orthorhombic Mg5S3SeTe (Imm2), pressurized to 0.5 GPa by PBEsol => atomic volume 24.9 Å³/atom
TaAu5 (P4/mmm) by rMS-RPBEl => atomic volume 17.1 Å³/atom
InVO4 (Cmcm) by r2SCAN => atomic volume 13.6 Å³/atom [lab value: volume 13.53 Å³/atom (diffraction)]
TaWMo2 (C2/m) by HSE06 => atomic volume 16.1 Å³/atom
chalcostibite CuSbS2, biaxially strained by -0.8% in the (001) plane by r2SCAN+D3(BJ)-ATM => atomic volume 20.4 Å³/atom [lab value: unstrained CuSbS2 (Pnma): volume 20.70 Å³/atom (diffraction)]
orthorhombic PtGe2 (Pnnm) by TPSS => atomic volume 17.9 Å³/atom [lab value: volume 17.39 Å³/atom (diffraction)]
BaRhAl4Si2 (P4/mmm) by PET-OMat-S (machine-learned potential) => atomic volume 19.5 Å³/atom
wurtsalt ZnZrN2 by PBEsol => atomic volume 12.1 Å³/atom